Task: estimate the PBEsol result for Ag1 Ni1 Ta1 Zn1 (P4mm) (at p = 8 GPa).
Answer: D_calc 12.48 g/cm3, nearest-neighbor distance averaged over all atoms 2.527 Å and average of the 9 shortest interatomic distances from the Ni site 2.535 Å

Q: What does PBE+D3(BJ) give for ordered InTe0.5Se0.5 (R3m) (remark: doubtful)?
A: The D_calc is 5.615 g/cm3.

Q: What does PBEsol give for Zn (Fmmm)?
A: The D_calc is 7.441 g/cm3, the nearest-neighbor distance averaged over all atoms is 2.576 Å, the lattice constant a is 2.576 Å, the b is 4.518 Å, the c lattice constant is 5.014 Å and the average of the 8 shortest interatomic distances from the Zn site is 2.649 Å.
As measured, Zn (hexagonal close-packed, P63/mmc) has a density of 7.14 g/cm³.

Task: estimate the PBEsol result for Hg4 S2 Se1 Te1 (Fmm2).
Answer: D_calc 9.094 g/cm3, nearest-neighbor distance averaged over all atoms 2.666 Å, lattice constant a 7.099 Å, b 8.742 Å, c lattice constant 12.63 Å and first-shell ⟨d⟩ at the Hg site 3.122 Å

Q: What does r2SCAN give for Cd1 Se3 Zn2 (P63mc)?
A: The D_calc is 5.381 g/cm3, the nearest-neighbor distance averaged over all atoms is 2.484 Å, the lattice constant a is 4.097 Å and the c lattice constant is 20.38 Å.

Q: What does rVV10 give for Y2Ge2Te5 (P3m1) (P3m1 order with 36% unlike pairs)?
A: The D_calc is 5.466 g/cm3, the nearest-neighbor distance averaged over all atoms is 2.973 Å, the lattice constant a is 4.293 Å and the c lattice constant is 36.58 Å.

Task: estimate the PBE+D3(BJ) result for B5 N6 Sb1 (P-6m2).
Answer: D_calc 3.056 g/cm3, nearest-neighbor distance averaged over all atoms 1.641 Å, lattice constant a 2.843 Å, c lattice constant 20.17 Å and average of the 3 shortest interatomic distances from the Sb site 1.641 Å

Q: What does r2SCAN give for Nb2 O10 Sb1 V1 (Pm)?
A: The D_calc is 4.678 g/cm3, the nearest-neighbor distance averaged over all atoms is 1.861 Å, the lattice constant a is 3.820 Å, the b is 3.756 Å, the c lattice constant is 12.84 Å and the conventional unit cell angle β is 92.88 deg.

Q: What does LDA give for Al1 La2 O6 Ru1 (Fm-3m)?
A: The D_calc is 7.538 g/cm3, the nearest-neighbor distance averaged over all atoms is 2.024 Å, the lattice constant a is 7.619 Å and the average of the 6 shortest interatomic distances from the Al site is 1.840 Å.

Q: What does PBEsol give for O2 Sn1 (C2221)?
A: The D_calc is 3.723 g/cm3, the nearest-neighbor distance averaged over all atoms is 1.931 Å, the lattice constant a is 5.665 Å, the b is 9.795 Å, the c lattice constant is 9.693 Å and the average of the 4 shortest interatomic distances from the Sn site is 1.940 Å.
Experimentally, O2 Sn1 (cassiterite, P42/mnm) has a density of 7.02 g/cm³ (specific gravity).

Task: estimate the PBE result for Bi1 Li2 Nb1 O6 (R3).
Answer: D_calc 5.994 g/cm3, nearest-neighbor distance averaged over all atoms 1.984 Å, lattice constant a 5.281 Å, c lattice constant 14.17 Å and average of the 6 shortest interatomic distances from the Bi site 2.138 Å

Task: estimate the PBE result for N4 Ta3 W1 (P2/m).
Answer: D_calc 15.14 g/cm3, nearest-neighbor distance averaged over all atoms 2.224 Å, lattice constant a 5.017 Å, b 2.909 Å, c lattice constant 5.885 Å and conventional unit cell angle β 90.07 deg

Task: estimate the PBEsol result for Ga1 Ni3 (Pm-3m).
Answer: D_calc 9.286 g/cm3, nearest-neighbor distance averaged over all atoms 2.495 Å, lattice constant a 3.529 Å and average of the 12 shortest interatomic distances from the Ga site 2.495 Å
In the lab, it shows a = 3.582 Å (ordered Cu3Au type).

Task: estimate the PBE result for C1 Si3 (R3m).
Answer: D_calc 2.683 g/cm3, nearest-neighbor distance averaged over all atoms 2.035 Å, lattice constant a 3.411 Å, c lattice constant 17.74 Å and average of the 4 shortest interatomic distances from the C site 2.015 Å

Q: What does PBE give for Al1 Au1 S1 Se1 (R3m)?
A: The D_calc is 7.359 g/cm3, the nearest-neighbor distance averaged over all atoms is 2.591 Å, the lattice constant a is 3.673 Å, the c lattice constant is 19.41 Å and the average of the 6 shortest interatomic distances from the Al site is 2.538 Å.

Task: estimate the PBE result for ThCr2Si2-type BaCo2As2.
Answer: D_calc 6.720 g/cm3, nearest-neighbor distance averaged over all atoms 2.552 Å, lattice constant a 3.986 Å, c lattice constant 12.60 Å and average of the 4 shortest interatomic distances from the Co site 2.336 Å
As measured, it has a = 3.957, c = 12.67 Å (ThCr2Si2-type body-centred tetragonal, diffraction).

Q: What does PBEsol give for Li1 Na1 Nb1 O6 Ta1 (R3)?
A: The D_calc is 5.850 g/cm3, the nearest-neighbor distance averaged over all atoms is 1.974 Å, the lattice constant a is 5.344 Å, the c lattice constant is 13.77 Å and the average of the 12 shortest interatomic distances from the Na site is 2.763 Å.

Task: estimate the PBEsol result for Ca1 Hf1 O6 Sn1 Sr1 (I-4).
Answer: D_calc 6.663 g/cm3, nearest-neighbor distance averaged over all atoms 2.145 Å, lattice constant a 5.636 Å, c lattice constant 8.174 Å and average of the 6 shortest interatomic distances from the Sn site 2.055 Å

Task: estimate the PBEsol result for ordered Ta0.5Nb0.5N (P-6m2).
Answer: D_calc 11.78 g/cm3 and nearest-neighbor distance averaged over all atoms 2.213 Å

Task: estimate the PBE result for N4 Nb2 W1 Zr1 (Cm).
Answer: D_calc 9.695 g/cm3, nearest-neighbor distance averaged over all atoms 2.215 Å, lattice constant a 12.81 Å, b 2.950 Å, c lattice constant 5.106 Å and conventional unit cell angle β 113.4 deg

Task: estimate the PBE result for polar orthorhombic HfO2 (Pca21).
Answer: D_calc 10.21 g/cm3, nearest-neighbor distance averaged over all atoms 2.074 Å, lattice constant a 5.294 Å, b 5.069 Å, c lattice constant 5.101 Å and shortest Hf nearest-neighbor distance 2.045 Å
As measured, HfO2 (phase not stated) has a density of 10 g/cm³.

Task: estimate the PBEsol result for Bi2 Cd1 O6 (C2/m).
Answer: D_calc 7.733 g/cm3, nearest-neighbor distance averaged over all atoms 2.083 Å, lattice constant a 10.73 Å, b 4.074 Å, c lattice constant 7.150 Å and conventional unit cell angle β 120.6 deg

Task: estimate the LDA result for Ba1 O6 Pb1 Sn2 (P4/mmm).
Answer: D_calc 8.345 g/cm3, nearest-neighbor distance averaged over all atoms 2.198 Å, lattice constant a 4.072 Å, c lattice constant 8.135 Å and average of the 6 shortest interatomic distances from the Sn site 2.035 Å

Task: estimate the PBE result for Sn4Ge3Pb3 (Imm2).
Answer: D_calc 6.281 g/cm3, nearest-neighbor distance averaged over all atoms 2.779 Å, lattice constant a 4.575 Å, b 4.595 Å, c lattice constant 33.06 Å and average of the 4 shortest interatomic distances from the Pb site 2.888 Å

Task: estimate the PBE result for ordered Sc0.75Ga0.25N (R-3m).
Answer: D_calc 4.878 g/cm3, nearest-neighbor distance averaged over all atoms 2.222 Å, lattice constant a 3.170 Å, c lattice constant 30.59 Å and average of the 6 shortest interatomic distances from the Ga site 2.187 Å

Task: estimate the PBE result for Al1 As3 In2 (P3m1).
Answer: D_calc 4.846 g/cm3, nearest-neighbor distance averaged over all atoms 2.583 Å, lattice constant a 4.264 Å, c lattice constant 20.95 Å and average of the 4 shortest interatomic distances from the As site 2.615 Å

Q: What does PBEsol give for SrLa3As3S (P-6m2)?
A: The D_calc is 4.797 g/cm3, the nearest-neighbor distance averaged over all atoms is 2.907 Å, the lattice constant a is 5.084 Å, the c lattice constant is 11.77 Å and the average of the 3 shortest interatomic distances from the Sr site is 2.935 Å.

Q: What does PBEsol give for Ge1 O1 V2 (Cmmm)?
A: The D_calc is 6.484 g/cm3, the nearest-neighbor distance averaged over all atoms is 2.118 Å, the lattice constant a is 5.104 Å, the b is 7.323 Å, the c lattice constant is 2.611 Å and the average of the 2 shortest interatomic distances from the V site is 1.978 Å.

Q: What does PBE give for Al2 As1 Ga3 N4 (R3m)?
A: The D_calc is 4.829 g/cm3, the nearest-neighbor distance averaged over all atoms is 1.993 Å, the lattice constant a is 3.134 Å, the c lattice constant is 47.80 Å and the average of the 4 shortest interatomic distances from the N site is 1.935 Å.

Task: estimate the PBE result for cubic Ag2O.
Answer: D_calc 6.907 g/cm3, nearest-neighbor distance averaged over all atoms 2.084 Å, lattice constant a 4.812 Å and average of the 2 shortest interatomic distances from the Ag site 2.084 Å
Measurements on it find a density of 7.14 g/cm³ (cubic, 289.65 K) and a = 4.72 Å (cuprite).

Q: What does PBE give for CuIn (P4/mmm)?
A: The D_calc is 8.342 g/cm3, the nearest-neighbor distance averaged over all atoms is 2.874 Å and the average of the 12 shortest interatomic distances from the Cu site is 2.939 Å.

Q: What does r2SCAN give for Al3 Te4 Y1 (I422)?
A: The D_calc is 5.100 g/cm3, the nearest-neighbor distance averaged over all atoms is 2.828 Å, the lattice constant a is 8.169 Å, the c lattice constant is 6.637 Å and the first-shell ⟨d⟩ at the Al site is 3.259 Å.